{"formula": "MgVBr6", "sg": "R-3", "xc": "r²SCAN", "mean density of states in a window of roughly ±0.2 eV centred on E_F [states/eV per atom]": 0.521, "spin polarization near the Fermi level [%]": 99.73, "maximum local spin moment [μ_B]": 1.409}
{"formula": "rhombohedral ZnNiCo2Zr4", "sg": "R-3m, rhombohedral", "xc": "GGA-PBEsol", "compression modulus [GPa]": 147}
{"formula": "tetragonal Au2AgCuBa4O8", "sg": "I4/mmm, tetragonal", "case": "under an applied pressure of 7.5 GPa", "xc": "PET-OMat-S (machine-learned potential)", "mean atomic volume [Å^3/atom]": 16.8}
{"formula": "rhombohedral HgRh3La2", "sg": "R-3m, rhombohedral", "xc": "HSE", "E_form [eV per atom]": -0.70}
{"formula": "theta-Al2O3", "case": "uniaxially strained by +3.6% along [100]", "xc": "mBJ", "harmonic mean of the directional hole effective masses [m0]": 4.308}
{"formula": "CoFe2Si", "sg": "Fm-3m", "experimental value": "saturation moment per atom 1.3 μB (polycrystal, 1.8 K, SQUID saturation magnetization)", "xc": "OFR2", "magnetic moment per atom [Bohr magnetons per atom]": 1.22}
{"formula": "hexagonal LuCaNaH6", "sg": "P-6, hexagonal", "case": "+0.8% equibiaxial strain in (11-20)", "xc": "BEEF-vdW", "average electron effective mass [m0]": 1.10}
{"formula": "cubic CdPd7", "sg": "Fm-3m, cubic", "xc": "PET-MAD-S 1.6 (machine-learned potential)", "G_VRH [GPa]": 44.27, "E_Hill [GPa]": 121.5, "stiffness matrix element C11 [GPa]": 191.9, "stiffness matrix element C12 [GPa]": 142.6, "stiffness matrix element C44 [GPa]": 65.47, "Poisson's ratio ν_H in the Hill approximation": 0.373}
{"formula": "L10 FeNi", "experimental value": "Fe0.5Ni0.5 (alloy, Fm-3m): saturation moment per atom 1.56 μB (single crystal, 300 K, disordered, volume magnetization)", "xc": "SCAN+rVV10", "magnetic moment per atom [Bohr magnetons per atom]": 1.74}
{"formula": "Cd3Hg2Se2Te3", "sg": "Cm", "case": "-0.8% biaxial strain in the (001) plane", "xc": "r²SCAN", "E_strained − E_unstrained [meV atom⁻¹]": 1.151, "average in-plane normal stress (+ tensile, − compressive) [GPa]": -0.620}
{"formula": "PbO2", "sg": "Pnma", "xc": "r²SCAN", "remark": "doubtful: the average over energy may be far from the value at the Fermi level itself, and can even change the other way", "mean density of states in a window of roughly ±0.4 eV centred on E_F [states/eV per atom]": 0.552}
{"formula": "Ba2CoPtN", "sg": "P4/mmm", "xc": "GGA-PBEsol", "remark": "not the ground state; doubtful", "lowest optical-branch frequency at the BZ center (negative for an imaginary mode) [1/cm]": 43.25}
{"formula": "Cs4Ag2PAs", "sg": "Amm2", "case": "+0.8% biaxial strain in the (100) plane", "xc": "revPBE0", "theoretical E_gap [eV]": 2.40}
{"formula": "tetragonal Al2NiAg2Ru3", "sg": "P4/mmm, tetragonal", "xc": "PET-OMat-S (machine-learned potential)", "lowest optical-branch frequency at the BZ center (negative for an imaginary mode) [1/cm]": 66.50}
{"formula": "hexagonal Mo2TiZrS8", "sg": "P-6m2, hexagonal", "xc": "r²SCAN+D3(BJ)", "crystal density [g cm⁻³]": 4.229, "average nearest-neighbor distance ⟨d_NN⟩ [Å]": 2.451, "a [Å]": 3.303, "c [Å]": 24.41, "avg. NN distance at the Ti site (6 neighbors) [Å]": 2.426}
{"formula": "trigonal Al3SbAs2", "sg": "P-3m1, trigonal", "xc": "HSEsol", "mean density of states in a window of roughly ±0.2 eV centred on E_F [states/eV per atom]": 0.249}
{"formula": "Ba2SrFe3O9", "sg": "P-3m1", "case": "+0.75% shear strain between [11-20] and [1-100]", "xc": "r²SCAN", "remark": "doubtful: the cell's symmetry or starting geometry may have kept it from a lower structure", "minimum first-shell distance around Fe [Å]": 1.941, "longest Fe bond length in the first coordination shell [Å]": 1.965}
{"formula": "monoclinic C6H2F4O2", "sg": "P21/c, monoclinic", "xc": "r²SCANh", "theoretical direct gap E_g,dir [eV]": 4.104}
{"formula": "CaO2", "sg": "I4/mmm", "case": "at 8 GPa", "xc": "GLLB-SC", "theoretical E_gap [eV]": 5.73}
{"formula": "cubic TaKO3", "sg": "Pm-3m, cubic", "case": "-0.5% equibiaxial strain in (110)", "xc": "r²SCAN-L", "remark": "doubtful", "harmonic mean of the directional hole effective masses [m0]": 1.549}
{"formula": "CaTeF6", "sg": "C2/m", "xc": "HSE12", "theoretical direct gap E_g,dir [eV]": 6.132}
{"formula": "tetragonal SnFeLaN", "sg": "P4/nmm, tetragonal", "case": "alternating spin-up and spin-down (110) planes", "xc": "HSE", "magnetic moment per atom [Bohr magnetons per atom]": 0.00}
{"formula": "Mn6RuPd", "sg": "Pm-3", "xc": "r²SCAN", "remark": "not the ground state; doubtful", "mean density of states in a window of roughly ±0.2 eV centred on E_F [states/eV per atom]": 0.961, "spin polarization near the Fermi level [%]": -19.78, "maximum local spin moment [μ_B]": 3.716}
{"formula": "orthorhombic ZnTa2", "sg": "Fmmm, orthorhombic", "xc": "vdW-DF-cx", "mean atomic volume [Å^3/atom]": 16.5}
{"formula": "hexagonal PtTe2", "sg": "P63mc, hexagonal", "experimental value": "PtTe2 (P-3m1): formation enthalpy -81 kJ/mol (powder, 298.15 K, calorimetry)", "xc": "DFT-LDA", "remark": "doubtful: it includes the strain energy of another functional's geometry", "E_form [eV per atom]": -0.39}
{"formula": "O3-ScNaO2", "sg": "R-3m, rhombohedral", "case": "sheared by +4.5% between the [0001] and [1-100] axes", "xc": "HSE", "theoretical direct gap E_g,dir [eV]": 6.554, "50th-percentile optical transition energy [eV]": 10.39, "E_strained − E_unstrained [meV atom⁻¹]": 3.925, "shearing stress (τ) [GPa]": 2.429}
{"formula": "orthorhombic CrAlZr6O2", "sg": "Amm2, orthorhombic", "xc": "PET-MAD-S 1.6 (machine-learned potential)", "mean atomic volume [Å^3/atom]": 16.9}
{"formula": "tetragonal PdRu3Zr8", "sg": "P4/mmm, tetragonal", "case": "same cell size and shape as Ti8Ru3Pd", "xc": "GGA-PBEsol", "mean density of states in a window of roughly ±0.4 eV centred on E_F [states/eV per atom]": 0.634, "G_VRH [GPa]": 103.4, "E_Hill [GPa]": 279.4, "stiffness matrix element C11 [GPa]": 476.7, "stiffness matrix element C12 [GPa]": 253.7, "stiffness matrix element C13 [GPa]": 253.2}
{"formula": "triclinic Hg3GeO4", "sg": "P1, triclinic", "xc": "HSE06+BSE", "50th-percentile optical transition energy [eV]": 4.977}
{"formula": "cubic WV6Si", "sg": "Pm-3, cubic", "xc": "GGA-PBEsol", "compression modulus [GPa]": 213}
{"formula": "hexagonal PbCuSr", "sg": "P63/mmc, hexagonal", "xc": "PET-OMAD-S (machine-learned potential)", "remark": "doubtful: it relaxed to a cell whose proportions differ from the given one's by over 8%", "mean atomic volume [Å^3/atom]": 27.3}
{"formula": "hexagonal GaAgTi", "sg": "P63/mmc, hexagonal", "xc": "WC", "theoretical E_gap [eV]": 0.00}